HSE06 gives FrKMnF5 (Pmmm) a volume of 20.5 Å³/atom.
PBEsol gives NaCaHfNbO6 (F-43m) a volume of 12.8 Å³/atom.
OFR2 predicts that Nb2SiC (P6_3/mmc) (under biaxial strain of +1% in the (0001) plane) has a volume of 13.9 Å³/atom.
r²SCAN predicts that IrCo2Ni2Si10 (R3m) (at 3 GPa) has a volume of 13.0 Å³/atom.
HSE06 predicts that Rh3IrAl4 (P4/mmm) (under biaxial strain of +2% in the (110) plane) has a volume of 13.5 Å³/atom.
MACE-MPA-0 (machine-learned potential) predicts that CoFeBi2O8 (Cmmm) (under biaxial strain of +1.5% in the (100) plane) has a volume of 12.7 Å³/atom.
HSE06 predicts that HfTiNbSn (P4mm) (under biaxial strain of +0.8% in the (001) plane) has a volume of 19.6 Å³/atom.
GFN1-xTB (tight binding) gives InGaP2 (P3m1) (+0.75% biaxial strain in the (0001) plane) a volume of 24.4 Å³/atom.
r²SCAN gives Hf4Zn2Ga5 (P2/m) a volume of 17.3 Å³/atom.
PBEsol predicts that Fe7Co2 (P-3m1) has a volume of 11.0 Å³/atom.
SevenNet-l3i5 (machine-learned potential) gives TaCoCu4 (F-43m) a volume of 12.5 Å³/atom.
r2SCAN+rVV10 predicts that C10H10At2N2Pd (C2/m) has a volume of 13.1 Å³/atom.
r²SCAN predicts that Sn3GeTe4 (Pmmm) has a volume of 30.9 Å³/atom.
PET-OMat-S (machine-learned potential) gives In4Ga3P5As2 (R3m) a volume of 20.1 Å³/atom.
r²SCAN gives PtHgF6 (R-3) (ε_[0001] = +0.8%, uniaxial) a volume of 14.1 Å³/atom.
PET-OMat-S (machine-learned potential) gives Ba3SrGe2O6 (P-3m1) (+1% biaxial strain in the (10-10) plane) a volume of 19.5 Å³/atom.
PBEsol predicts that FeCu3Ni3 (R3m) has a volume of 10.9 Å³/atom.
LDA predicts that Sc2CoGa (P4/mmm) has a volume of 15.8 Å³/atom.
r2SCAN+D3(BJ) gives CdGeTeO6 (P-31m) a volume of 12.4 Å³/atom.
MS1 gives ordered Ga0.25Al0.75P0.5As0.5 (Cmm2) a volume of 21.9 Å³/atom.
PBEsol gives Bi2PS (R-3m) a volume of 24.2 Å³/atom.
GAM predicts that chalcopyrite CuInSe2 (I-42d) has a volume of 27.1 Å³/atom. As measured, CuInSe2 (I-42d) has a volume of 24.24 Å³/atom (diffraction).
r2SCAN+D3(BJ) predicts that InAl2B5N8 (P3m1) has a volume of 11.0 Å³/atom.
SevenNet-0 (machine-learned potential) predicts that Mg2ScWO6 (C2/m) has a volume of 11.5 Å³/atom.